HSE06+D3 gives CuAu-ordered Ga0.5Al0.5As (space group P-4m2, no. 115) a calculated band gap of 1.96 eV.

G0W0@r²SCAN, with the vacuum from r²SCAN predicts that the (110) facet of moganite (SiO2) (space group C2/c, no. 15) has a G0W0 electron affinity of the most stable surface of 0.83 eV and an E_vac − E_VBM (G0W0, lowest-energy surface) of 10.57 eV. Measurements on SiO2 (amorphous) find an ionisation energy of 9.4 eV. Measurements on SiO2 (phase not stated) find an electron affinity of 0.9 eV.

DFT-PBEsol predicts that Ti8W2Ir (space group C2/m, no. 12) has a rigidity modulus of 58 GPa and a modulus of elasticity in tension of 157 GPa.

r²SCAN+rVV10 predicts that Ca3Bi2Sb (space group P63/mcm, no. 193) has a mass density of 5.45 g cm⁻³, an E_compound − E_competing phases of 11 meV/atom, a cohesive energy of 3.41 eV atom⁻¹ and a D(E_F) of 0.27 per eV per atom.

the study of doping limits (r²SCAN, against HSE06's band edges) predicts that LiBeP (space group P4/nmm, no. 129) has an n-type doping limit below the CBM of 0.35 eV and a p-type pinning energy relative to the VBM of -0.68 eV.

DFT (r2SCAN) gives the (001) facet of Sc3Ni2 (space group P-1, no. 2) (spin-unpolarized) a surface energy γ of 1.37 J m⁻².

revTPSS predicts that Mg2Pt6B (space group P4/mmm, no. 123) has a ΔH_f of -0.53 eV atom⁻¹.

DFT (r2SCAN) gives PdF3 (space group P321, no. 150) a mass density of 4.77 g cm⁻³, an E_compound − E_competing phases of 69 meV/atom, a cohesive energy of 3.10 eV atom⁻¹ and a D(E_F) of 0.23 per eV per atom.

r²SCAN+rVV10 gives alpha-NaAlO2 a mean atomic volume of 9.3 Å³/atom.

DFT (r2SCAN) predicts that the (100) facet of Zr4PTe5 (space group C2/m, no. 12) has a vacuum work function of 4.73 eV.

DFT (r2SCAN) predicts that Y16MnW7O48 (space group P1, no. 1) has a rigidity modulus of 65 GPa and a modulus of elasticity in tension of 169 GPa.

G0W0 with spin-orbit coupling gives MgHgSe2 (space group P-4m2) a calculated band gap of 1.75 eV.

the study of a defect (r²SCAN, along one configuration coordinate) gives the point defect Be(Al) in sapphire (Al2O3) a FWHM of the defect emission band at room temperature of 0.83 eV and a HR factor of the defect of 17.8.

r²SCAN+rVV10 gives BiAl2S4 (space group P4/nnc, no. 126) a hole polaron level above the VBM of 0.97 eV and a self-trapped hole (STH) binding energy of 0.32 eV.

r²SCAN+U+rVV10 gives MgNi2O4 (space group I41/amd) a mean atomic volume of 9.9 Å³/atom.

r²SCAN+U predicts that Y7NbMo8F48 (space group P-1) has a rigidity modulus of 14 GPa and a modulus of elasticity in tension of 25 GPa.

DFT (r2SCAN) predicts that Ba2LuBiO6 (space group R-3) has a mean atomic volume of 15.5 Å³/atom.

DFT (LDA) predicts that δ-Ni2Si has a mean atomic volume of 10.3 Å³/atom. In the lab, Ni2Si (Pnma) shows a volume of 10.92 Å³/atom (diffraction).

DFT (r2SCAN) gives Ca2CdN2 (space group I4/mmm, no. 139) a rigidity modulus of 47 GPa and a modulus of elasticity in tension of 119 GPa.

DD-r²SCANH with spin-orbit coupling gives In6MoO12 (space group R-3, no. 148) a difference between the lowest direct and fundamental band gaps (E_dir − E_g) in DD-r2SCANH of 0.05 eV.

DFT (r2SCAN) predicts that Ti4TlAlC2 (space group P-6m2, no. 187) has a rigidity modulus of 109 GPa and a modulus of elasticity in tension of 260 GPa.

r²SCAN+rVV10 predicts that the (001) facet of TiTaN2 (space group P4/mmm, no. 123) has a surface energy γ of 1.81 J m⁻².

hybrid DFT (HSE06) gives Sr2BiVO6 (space group Cmc21) a calculated E_g^dir of 4.25 eV, a mass density of 5.27 g cm⁻³ and an E_compound − E_competing phases of -15 meV/atom.

r²SCAN+rVV10 predicts that the (110) facet of Ce3TlO (space group Pm-3m, no. 221) has a vacuum work function of 3.01 eV.